1. Cl4Os (Cmmm, no. 65), +2% equibiaxial strain in (001): PBEsol+SOC net magnetic moment μ 0.00 Bohr magnetons per atom
2. Ag3F7Ge (R3m, no. 160): RS-DDH calculated energy gap 3.58 eV
3. Lu2OS2 (P2_1/c, no. 14): DFT (r2SCAN) directionally averaged hole effective mass (harmonic mean) 0.750 m0
4. ordered Cd0.2Zn0.8Se0.4Te0.6 (C2/m, no. 12), at a pressure of 1.5 GPa: SevenNet-l3i5 (machine-learned potential) cell volume per atom 23.2 Å^3/atom
5. AgCu4Pt3 (Pmm2, no. 25), -2% uniaxial strain parallel to [010]: DFT-PBEsol cell volume per atom 13.5 Å^3/atom
6. Al3Se2 (R-3m, no. 166): hybrid DFT (HSE06) calculated energy gap 0.00 eV
7. Hf3Nb3Pt2 (Pmm2, no. 25), -4.5% uniaxial strain parallel to [010]: PET-OMAD-S (machine-learned potential) cell volume per atom 17.5 Å^3/atom
8. ordered Hf0.5Zr0.5GeO4 (Cm, no. 8): DFT (r2SCAN) heat of formation -2.75 eV/atom
9. O3Ti2 (Ia-3, no. 206), in the Mn2O3 lattice: DFT (r2SCAN) net magnetic moment μ 0.39 Bohr magnetons per atom
10. CuGeV2 (Ama2, no. 40): DFT-PBEsol (remark: doubtful) electronic DOS in a window of about ±0.2 eV centered on the Fermi energy 0.928 states/eV per atom
11. ordered SnSe0.75Te0.25, 2D sheet, in-plane strain: +0.75%, biaxial: DFT-PBEsol (remark: doubtful) directionally averaged hole effective mass (harmonic mean) 0.083 m0
12. As3BiGa4 (Amm2, no. 38), ordered, space group Amm2: DFT (r2SCAN) lattice parameter a 4.122 Å, lattice parameter b 8.263 Å, c lattice constant 11.71 Å, volumetric mass density 5.936 g/cm3, average nearest-neighbor distance ⟨d_NN⟩ 2.491 Å
13. Sr2Ag2PSb (P-6m2): DFT-PBEsol (remark: without LO-TO splitting) highest phonon wavenumber at q = 0 (without LO–TO splitting) 199 cm⁻¹
14. CrIrTe (Cmcm, no. 63): HSE06+D3(BJ) calculated energy gap 0.00 eV
15. 1T-Te2Zr (P-3m1, no. 164), -1.6% uniaxial strain parallel to [1-100]: HSE06+D3(BJ) calculated energy gap 0.00 eV
16. Hf2Cu2GeSiAs2 (P-4m2): DFT-PBEsol (remark: without LO-TO splitting) highest phonon wavenumber at q = 0 (without LO–TO splitting) 297 cm⁻¹
17. PtRu2Ti (P4/mmm, no. 123): PBEsol+DMFT highest long-lived on-site d-electron moment in the paramagnetic (PM) phase 0.156 μ_B, largest unscreened (instantaneous) d-shell local moment 1.565 μ_B, quasi-particle mass in units of the bare band mass 1.177
18. elpasolite Cl6Cs2InNa: PBEsol+SOC conduction-band effective mass 0.42 m0
19. Ag2CO3 (P2_1/m, no. 11), -1.5% uniaxial strain parallel to [100]: PET-MAD-S 1.6 (machine-learned potential) cell volume per atom 12.4 Å^3/atom; vs experiment: unstrained Ag2CO3 (P21/m): volume = 12.57 Å³/atom (diffraction)
20. Al4GeSb2Se (I-42m, no. 121), in the Ga4GeSb2Se lattice: DFT (r2SCAN) average nearest-neighbor distance ⟨d_NN⟩ 2.520 Å, mean bond length between the Al site and its 4 nearest neighbours 2.578 Å
21. Lu2O2Sc (I4/mmm, no. 139), in the Lu2BiO2 lattice: DFT-PBEsol (remark: doubtful: a control may not isolate what it is meant to, or may not be quite as described) compression modulus 52 GPa
22. AgAs2AuEu2 (P-6m2, no. 187), +2% uniaxial strain parallel to [1-100]: DFT-PBEsol lattice parameter a 4.501 Å, c lattice constant 7.786 Å, volumetric mass density 9.344 g/cm3, average nearest-neighbor distance ⟨d_NN⟩ 2.786 Å, d_min(Eu–first shell) 3.208 Å, maximum first-shell Eu–neighbour separation r_max 3.283 Å
23. A7 P (R-3m, no. 166), +1% uniaxial strain parallel to [1-100]: DFT (r2SCAN) calculated energy gap 0.00 eV; vs experiment: unstrained P (black phosphorus (orthorhombic), Cmce): band gap = 0.33 eV (4.4 K, scanning tunneling spectroscopy)
24. Ag2Ba3Bi4 (C2/m, no. 12): SCAN+rVV10 heat of formation -0.72 eV/atom